{"compound": "YTi2Rh3", "space_group": "P4/mmm, tetragonal", "method": "MACE-MPA-0 (machine-learned potential)", "lowest optical phonon at the zone centre (negative if imaginary) [cm⁻¹]": 60.93}
{"compound": "CaRuRhC2", "space_group": "I-4m2", "system": "(100) surface, 3.7 Å film", "method": "PET-OMAD-S (machine-learned potential)", "surface energy [J/m²]": 1.52}
{"compound": "clinopyroxene MgGeO3", "system": "Pb_Mg center (site 1 of 2), 8.33% Pb-doped", "method": "DSH", "calculated widest gap near the Fermi level [eV]": 4.435, "calculated gap between filled and empty levels [eV]": 4.435, "measured": "undoped MgGeO3 (Pbca): optical gap 5.68 eV (polycrystal, 295 K, diffuse reflectance)"}
{"compound": "K5AuCl4", "space_group": "C2/m, monoclinic", "method": "HSE06", "calculated widest gap near the Fermi level [eV]": 3.979, "calculated gap between filled and empty levels [eV]": 3.979}
{"compound": "BaZn2Sb2", "space_group": "P4/nmm, tetragonal", "method": "r²SCAN", "calculated band gap [eV]": 0.00}
{"compound": "TaCl4", "space_group": "C2/m", "system": "neutral Cl vacancy (site 2 of 3), 40-atom cell", "method": "rVV10", "remark": "doubtful: the moment doesn't fit the electron count, so bands are partly filled on this k-mesh", "net spin moment of the cell [μB]": 0.859, "largest spin moment on one atom [μB]": 0.096}
{"compound": "Ba2GeP2", "space_group": "P21/c, monoclinic", "system": "Ag_Ge center, 1/8 substitution", "method": "r2SCAN+D3(BJ)-ATM+SOC", "calculated widest gap near the Fermi level [eV]": 0.620, "calculated gap between filled and empty levels [eV]": 0.000}
{"compound": "alpha-Ga2O3", "system": "P_O center, 1/24 substitution", "method": "r2SCAN+D3(BJ)", "net spin moment of the cell [μB]": 1, "largest spin moment on one atom [μB]": 0.369}
{"compound": "Zr2NiGeSi", "space_group": "C2/m, monoclinic", "method": "PET-OMat-S (machine-learned potential)", "volume [Å³ per atom]": 16.5}
{"compound": "Cs2CdNiF6", "space_group": "Fm-3m, cubic", "method": "AK13", "remark": "not the ground state", "largest spin moment on one atom [μB]": 1.771}
{"compound": "Y2Au2Sn(100)", "space_group": "P42/mnm, tetragonal", "system": "t_film = 11.7 Å", "method": "r²SCAN", "mean distance to the nearest neighbour [Å]": 2.937, "distance between the film's outermost nuclei [Å]": 10.18, "shortest distance between two atoms [Å]": 2.856}
{"compound": "LaCoPO", "system": "(100) film, about 10 Å thick, with Nd for the outermost La", "method": "PBEsol", "density of states within about 0.2 eV of the Fermi level [states/eV per atom]": 0.541, "spin polarisation near the Fermi level [%]": 44.63, "largest spin moment on one atom [μB]": 2.860}
{"compound": "Hf2TaSe6", "space_group": "C2/m", "method": "r2SCAN+D3(BJ)", "mean spacing of the layers [Å]": 6.355}
{"compound": "Ba2PbZr3O9", "space_group": "C2, monoclinic", "method": "HSE06", "density [g/cm³]": 6.769, "mean distance to the nearest neighbour [Å]": 2.189, "lattice constant a [Å]": 10.24, "lattice constant b [Å]": 5.951, "lattice constant c [Å]": 7.242, "β of the conventional cell [°]": 90.06}
{"compound": "Ac2SiBr2", "system": "neutral V_Br center in a sheet, cell size N_atoms = 35", "method": "r²SCAN", "remark": "doubtful", "work function [eV]": 3.99}
{"compound": "TiHf2TaSe8", "space_group": "P2/m, monoclinic", "system": "vanadium replacing Hf (site 1 of 2), 1/4 substitution", "method": "rVV10", "density of states within about 0.4 eV of the Fermi level [states/eV per atom]": 0.480, "spin polarisation near the Fermi level [%]": 26.96, "net spin moment of the cell [μB]": 1.59, "largest spin moment on one atom [μB]": 1.420}
{"compound": "WMoCr", "space_group": "P3m1", "method": "HSE06", "density of states within about 0.2 eV of the Fermi level [states/eV per atom]": 0.302}
{"compound": "UFe2B6", "space_group": "Immm, orthorhombic", "system": "neutral B_i center, cell size N_atoms = 27", "method": "r²SCAN", "density of states within about 0.4 eV of the Fermi level [states/eV per atom]": 0.505, "spin polarisation near the Fermi level [%]": 26.29, "net spin moment of the cell [μB]": 8.523, "largest spin moment on one atom [μB]": 1.775}
{"compound": "HfMo2Ga2", "system": "thin (100)-oriented layer, thickness t ≈ 10 Å (ordered-cell indices), Al substitution at the outermost Ga sites", "method": "HSE06", "work function [eV]": 4.28}
{"compound": "Al2S3", "space_group": "C2/m, monoclinic", "system": "neutral V_S center (site 2 of 3), 60-atom host supercell, Al-rich regime", "method": "LDA", "remark": "doubtful: it includes the strain energy of another functional's geometry", "formation energy [eV]": 1.88}
{"compound": "CrSeI", "space_group": "P21/m", "system": "sheet, 1 layer", "method": "rVV10", "magnetic moment [μB per atom]": 1.00}
{"compound": "P", "space_group": "Amm2", "system": "neutral H interstitial, 24-atom cell", "method": "SG4", "calculated widest gap near the Fermi level [eV]": 0.498, "calculated gap between filled and empty levels [eV]": 0.000, "measured": "undoped P (A17, Cmce): band gap 0.3 eV"}
{"compound": "La3NiIn5", "space_group": "P31m, trigonal", "method": "r²SCAN", "density of states within about 0.4 eV of the Fermi level [states/eV per atom]": 0.501}
{"compound": "InAlBP3(010)", "space_group": "Imm2, orthorhombic", "system": "t_film = 7.4 Å", "method": "r²SCAN", "electron affinity [eV]": 4.72}
{"compound": "CaAgPb2", "space_group": "P4/nmm, tetragonal", "method": "r²SCAN", "volume [Å³ per atom]": 26.6}
{"compound": "Ag5Cu3", "space_group": "P4/mmm", "method": "PBEsol", "density of states within about 0.4 eV of the Fermi level [states/eV per atom]": 0.288}
{"compound": "ZrPo(10-10)", "space_group": "P63/mmc, hexagonal", "system": "t_film = 9.8 Å", "method": "PBEsol", "surface energy [J/m²]": 0.76}
{"compound": "Cs2AgCuBr6(100)", "space_group": "I4/mmm, tetragonal", "system": "t_film = 3.7 Å", "method": "r²SCAN", "electron affinity [eV]": 5.82}
{"compound": "TaNi4Ga(010)", "space_group": "C2/m, monoclinic", "system": "t_film = 7.8 Å", "method": "r²SCAN", "surface energy [J/m²]": 2.56}
{"compound": "LiCaSi2", "space_group": "Pnma", "system": "Mg substituting for Li, 25% Mg", "method": "SG4", "density of states within about 0.4 eV of the Fermi level [states/eV per atom]": 0.258}
{"compound": "Zn2TiO4", "space_group": "P4322", "system": "Sc substituting for Ti, 1 in 4", "method": "vdW-DF2", "remark": "doubtful: it includes the strain energy of another functional's geometry", "substitution energy [eV]": 1.06}
{"compound": "ordered Pt5Se0.5S3.5", "space_group": "P1, triclinic", "method": "PBEsol", "volume [Å³ per atom]": 16.7}